Computed values

When InMgNi in #62 is calculated with DFT-PBEsol, the mean atomic volume is 18.4 Å^3/atom.

When Cr$_{4}$Hf$_{3}$Ta$_{4}$Ti in #10 is calculated with hybrid DFT (HSE06), the mean atomic volume is 16.7 Å^3/atom.

We ran DFT (LDA) on UHg2 in P6/mmm and found that its mean atomic volume is 21.2 Å^3/atom. When it is measured, the volume is 23.00 Å³/atom (diffraction).

When La$_{2}$Ni$_{3}$PtSi$_{4}$ in #115 is calculated with DFT-PBEsol, the mean atomic volume is 16.1 Å^3/atom.

We ran DFT (r2SCAN) on Ag$_{2}$GeHgSe$_{4}$ in #121 and found that its mean atomic volume is 26.6 Å^3/atom.

When Cu$_{2}$Hf$_{2}$In$_{2}$S$_{5}$Se in #6 is calculated with DFT-PBEsol, the mean atomic volume is 21.3 Å^3/atom.

We ran SevenNet-l3i5 (machine-learned potential) on GaMg$_{2}$Y$_{3}$ in #12 and found that its mean atomic volume is 25.5 Å^3/atom.

We ran PET-OMAD-S (machine-learned potential) on SeTe in #19 and found that its mean atomic volume is 27.9 Å^3/atom.

We ran hybrid DFT (HSE06) on MgPb2S3 in P-3m1 and found that its mean atomic volume is 23.5 Å^3/atom.

We ran DFT-PBEsol on AgSSe$_{3}$Y$_{5}$ in #8 and found that its mean atomic volume is 22.8 Å^3/atom.

We ran DFT-PBEsol on La$_{2}$Si$_{2}$O$_{7}$ (lanthanum disilicate) in #12 and found that its mean atomic volume is 14.5 Å^3/atom. When La2Si2O7 (P-1) is measured, the volume is 13.17 Å³/atom (diffraction).

When Al$_{2}$NiPt in #225 is calculated with DFT-PBEsol, the mean atomic volume is 13.1 Å^3/atom.